First-principles data

Within HSE06@PBE, an ultrathin sheet of Ga3Te2Se (Cm, #8) (2 ML) is found to have a computed band-gap energy of 1.88 eV. In experiments on Ga3Te2Se (alloy, C2/m), the band gap is 1.78 eV (nanostructure, room-temperature photoluminescence). Within DFT (PBEsol), CdMgZn2O4 (Amm2) (remark: doubtful) is found to have a total (electronic + ionic) dielectric constant of 9.5. Substitutional palladium on the silver site (PdAg) (site 1 of 2) in epsilon-SnAg3 (1/24 substitution) was studied in PET-OMat-S (machine-learned potential), where its substitution energy E_sub equals -0.70 eV. Within AM05, Ta2WMoAl12 intermetallic (Pmmm, #47) (remark: doubtful: it includes the strain energy of another functional's geometry) is found to have an E_f of -0.25 eV/atom. The (010) surface of Al2GeSiO7 (Cm) (11.8 Å film) was studied in rigid-ion Morse (force field), where its specific surface energy equals 2.48 J m⁻². Within DFT (r2SCAN), the (110) surface of lead tin selenide PbSn4Se5 (I4/mmm, #139) (6.0 Å thin film) is found to have an E_vac − E_CBM of 3.18 eV. The (001) surface of MnP-type PdSi (Pnma, #62) (12.2 Å thin film) was studied in DFT (PBE), where its average DOS within approximately ±0.2 eV of the Fermi level equals 0.402 states/eV per atom. An ultrathin sheet of Bi3Sb5S6Se6 was studied in DFT-LDA (remark: doubtful), where its E_vac − E_CBM equals 4.92 eV. Within DFT (r2SCAN), substitutional silicon on the germanium site (SiGe) (site 1 of 2) in nickel zinc germanide Ni3Zn3Ge2 (Pmm2, #25) (doped with 25% silicon) is found to have a unit-cell edge length a of 4.249 Å, a cell parameter along the b axis of 5.303 Å, a cell length c of 4.443 Å, a mean dopant–neighbour distance over the 12 closest atoms of 2.570 Å and a ΔV/V (per-atom volumes) of -1.386 %. Within PBE+D3(BJ), a sheet of epsilon-InSe (P-6m2) (2 layers) is found to have an E_vac − E_VBM of 5.64 eV. Within DFT (r2SCAN), substitutional strontium on the calcium site (SrCa) in calcium zinc antimonide CaZn2Sb2 (P-3m1, #164) (1/6 substitution) (remark: doubtful: it includes the strain energy of another functional's geometry) is found to have a substitution energy E_sub of -0.19 eV. Within DFT (PBEsol), the (001) surface of RhGe (Pnma) (12.9 Å film) is found to have a mean nearest-neighbour (NN) spacing of 2.443 Å, a film thickness t from the outermost nuclear positions of 11.76 Å and a shortest interatomic contact of 2.422 Å. Sc4SeTe5 (Cm, #8) was studied in DFT-LDA, where its computed E_g (direct) equals 0.337 eV. Within DFT-LDA, the neutral strontium vacancy (VSr) in C15 Pd2Sr (24-atom host supercell, Pd-rich regime) (remark: doubtful: it includes the strain energy of another functional's geometry) is found to have an E_f of 0.70 eV. Within DFT (PBE), the (001) surface of iron nickel silicide FeNiSi2 (P2_1, #4) (4.5 Å thin film) (remark: doubtful) is found to have an E_vac − E_CBM of 4.81 eV. The (11-20) surface of Sn4C3Ge (R3m, #160) (5.7 Å thin film) was studied in DFT (PBE) (remark: doubtful), where its average DOS within approximately ±0.2 eV of the Fermi level equals 0.192 states/eV per atom.